Calculated properties

r2SCAN meta-GGA gives rhombohedral SrPdBr6 in R-3 a CBM effective mass of 1.85 m_0. MS2 gives tetragonal TiPd2 in I4/mmm an electronic density of states near the Fermi level (within about 0.2 eV) of 0.680 states/eV per atom and a Fermi velocity averaged over the Fermi surface of 3.407 10⁵ m/s. r2SCAN meta-GGA gives trigonal VWMn4 in P-3m1 (with the lattice vectors of NbWMn4) an electronic density of states near the Fermi level (within about 0.4 eV) of 1.399 states/eV per atom, a Voigt–Reuss–Hill shear modulus of 80.69 GPa, a Hill Young's modulus EH of 217.0 GPa, a stiffness matrix element C11 of 352.4 GPa, a stiffness matrix element C12 of 189.4 GPa and a stiffness matrix element C13 of 159.1 GPa. Measurements on C6H6BrN (P21/m) at ambient pressure find a volume of 11.43 Å³/atom (120 K, diffraction). rVV10 predicts that monoclinic C6H6BrN in P2_1/m (at 3 gigapascals) has a volume of 9.4 Å3/atom. PET-OMat-S+D3(BJ) (machine-learned potential) predicts that orthorhombic Ba3ZrTi2O9 in Amm2 ((001) biaxial strain, ε = +0.5%) has an E_strain of 0.690 meV per atom and a mean in-plane normal stress in the tension-positive convention of 1.594 GPa. r2SCAN meta-GGA gives NaLiSc2S4 in P3m1 (at 8 GPa) a volume of 17.3 Å3/atom. MACE-MPA-0 (machine-learned potential) predicts that tetragonal ordered NiGe0.25Si0.75 in P4mm has an E_form of -0.37 eV per atom. PBEsol+U+SOC predicts that trigonal RbFeO6I in P312 (at 10 gigapascals) has a net magnetic moment μ of 0.22 Bohr magnetons per atom. DFT (PBEsol) predicts that orthorhombic Y2TaCo2 in Immm has an electronic density of states near the Fermi level (within about 0.2 eV) of 0.907 states/eV per atom. MACE-MPA-0 (machine-learned potential) gives orthorhombic HfSiO4 (hafnium(IV) silicate) in Cmmm ((010) biaxial strain, ε = +2.4%) an E_strain of 23.83 meV per atom and a mean in-plane normal stress in the tension-positive convention of 14.80 GPa. PBEsol+DMFT predicts that orthorhombic SrPdFeAs2 in F222 (+2.4% strain along the [001] axis, no transverse cell relaxation) has a computed E_gap of 0.00 eV. MACE-MPA-0 (machine-learned potential) gives rhombohedral CsHgAs3O6 in R3 a Voigt–Reuss–Hill shear modulus of 4.28 GPa, a Hill Young's modulus EH of 12.09 GPa, a stiffness matrix element C11 of 26.50 GPa, a stiffness matrix element C12 of 21.37 GPa, a stiffness matrix element C13 of 14.99 GPa and a stiffness matrix element C33 of 64.02 GPa. r2SCAN meta-GGA gives PtNi7 in P-6m2 (+2.4% biaxial strain in the (0001) plane, other dimensions held) a net magnetic moment μ of 0.74 Bohr magnetons per atom. r2SCAN meta-GGA predicts that tetragonal Ba2FeF6 in I4/mmm (spin polarisation off) has an a-axis lattice constant of 4.009 Å, a mass per unit volume of 5.658 g/cm^3 and a mean nearest-neighbor separation of 2.239 Å. r²SCAN+rVV10 predicts that Sn2BiNbO6 in R3 (+1.5% uniaxial strain along [11-20]) (remark: doubtful) has a CBM effective mass of 1.04 m_0. HISS predicts that SrLaVO4 in Cmmm (remark: doubtful: the cells may be in different spin or electronic states, so their differences needn't come from the stated change) has a computed E_gap of 3.02 eV.